compound, symmetry, case, observed, theory, remark, result
MoW3Se8, P-6m2, -, -, TASK, -, calculated smallest direct gap 1.719 eV
AlB2-type YB2, P6/mmm, -, -, GGA-PBEsol, -, density of states within about 0.4 eV of the Fermi level 0.351 states/eV per atom; shear modulus (Hill average) 159.9 GPa; Young's modulus (Hill average) 366.6 GPa; elastic constant C11 380.9 GPa; elastic constant C12 46.80 GPa; elastic constant C13 88.62 GPa
InCu2Bi, Pmmn, -, -, SevenNet-0 (machine-learned potential), -, volume 20.7 Å³ per atom
Ti2Al5Ag, Amm2, -, -, PBEsol+SOC, -, net magnetic moment 0.01 μB per atom
FeNi3, P4/mmm, at the lattice parameters of FePt3, -, r²SCAN, doubtful, calculated band gap 0.00 eV
Mg4Se3Te, Cm, uniaxial [010] strain of +0.5%, -, DFT-LDA, -, calculated smallest direct gap 2.041 eV
Ti6Al3C2N, Cm, ε_biax = +2.4% in the (010) plane, -, HSE, without LO-TO splitting, highest zone-center phonon frequency 704 cm⁻¹
Nb2O5, C2/m, +1.6% uniaxial strain along [100], unstrained Nb2O5 (C2/m): volume 14.64 Å³/atom (diffraction), r²SCAN, -, volume 17.6 Å³ per atom
Y2Ru2Zn, Immm, -, -, GGA-PBEsol, without LO-TO splitting, highest zone-center phonon frequency 223 cm⁻¹
CsAlSeS, Ama2, -0.5% uniaxial strain along [001], -, r²SCAN, -, longest distance from Cs to its first shell of neighbours 4.365 Å; mean transverse strain 0.130 %
Sn2Ge4SiC, Fmm2, uniaxial [001] strain of +1.6%, -, SevenNet-0 (machine-learned potential), doubtful: it relaxed to a cell whose proportions differ from the given one's by over 8%, volume 22.5 Å³ per atom
BaSr2La4O9, R3, -, -, AM05, doubtful: it includes the strain energy of another functional's geometry, energy of mixing from Ba3La4O9 and Sr3La4O9 in the R3 structure -0.448 meV/atom